Calculated properties

- BaSrAu2As2 in Pnnm, no. 58: r2SCAN+rVV10 bulk modulus 63 GPa
- Ca2Si in P4/n, no. 85: r2SCAN+rVV10 bulk modulus 36 GPa
- Re4OsC in Pmm2, no. 25: r2SCAN bulk modulus 411 GPa
- MgThN2 in Pnma, no. 62: r2SCAN bulk modulus 157 GPa
- Mn3Ni2Be20Al5 in R3m, no. 160: r2SCAN bulk modulus 128 GPa
- Cu2ZnO4 in P2/c, no. 13: r2SCAN bulk modulus 79 GPa
- Ca7Pm5Tl2Sn2N4 in P2/m, no. 10: r2SCAN+rVV10 bulk modulus 69 GPa
- ScFeIr2 in Fm-3m, no. 225: r2SCAN bulk modulus 208 GPa
- BiNbO4 in Imm2, no. 44: r2SCAN bulk modulus 31 GPa
- Ca2SnS4 in Cm, no. 8: r2SCAN+rVV10 bulk modulus 37 GPa
- CsVF3 in R3m, no. 160: r2SCAN+U bulk modulus 59 GPa
- Sm3Ir3O11 in Pn-3, no. 201: r2SCAN bulk modulus 167 GPa
- Ba2Ag(PO4)2 in P21/c, no. 14: r2SCAN bulk modulus 46 GPa
- MnFe2O4 in P4122: r2SCAN+U bulk modulus 183 GPa; vs experiment: MnFe2O4 (spinel, Fd-3m): bulk modulus = 185 GPa
- BeB2O4 in Pna21, no. 33: r2SCAN bulk modulus 206 GPa
- Na2Hf4V3N9 in C2/m, no. 12: r2SCAN bulk modulus 197 GPa
- Co16Ni8Au3 in P-3m1: r2SCAN bulk modulus 192 GPa
- Ti5TaC5 in C2/m, no. 12: r2SCAN bulk modulus 240 GPa
- inverse spinel NiAl2O4 in Imma, no. 74: r2SCAN+U bulk modulus 208 GPa
- rock salt CrN in Fm-3m, no. 225: r2SCAN bulk modulus 268 GPa; vs experiment: bulk modulus = 257 GPa (powder, 300 K, synchrotron X-ray diffraction in a large-volume press)
- spinel Mn2TiO4 in Fd-3m: r2SCAN+U bulk modulus 163 GPa
- TlFeO3 in R3c, no. 161: r2SCAN+U bulk modulus 161 GPa
- Cr2GaC in P63/mmc, no. 194: r2SCAN bulk modulus 145 GPa; vs experiment: bulk modulus = 188 GPa (MAX phase)
- Fe5Ni5Si6 in Amm2, no. 38: PBEsol bulk modulus 202 GPa